DFT results

Crystal & Space group & Method & Volume [A^3/atom] & experimental value \\
\hline
CuCd₂InS₄ (copper cadmium indium sulfide) & I4̄ & r²SCAN+rVV10 & 23 & - \\
KPb₃Te₄ (potassium lead telluride) & Cmmm & r²SCAN+rVV10 & 35 & - \\
ordered inverse spinel Zn₂SnO₄ & P4₁22 & r²SCAN & 12 & - \\
BiZr₂NbO₈ (bismuth zirconium niobium oxide) & P1̄ & r²SCAN+rVV10 & 12 & - \\
ordered ZnTe₀.₂₅Se₀.₇₅ & R3m & r²SCAN+rVV10 & 24 & - \\
K2Ca4USi4O16 & P-1 & r²SCAN & 14 & volume = 14.45 Å³/atom (296 K, diffraction) \\
K2GeTe3 & C2/m & r²SCAN & 40 & - \\
Hf-Mn-Ru compound Hf₃MnRu₄ & P4/mmm & r²SCAN & 16 & - \\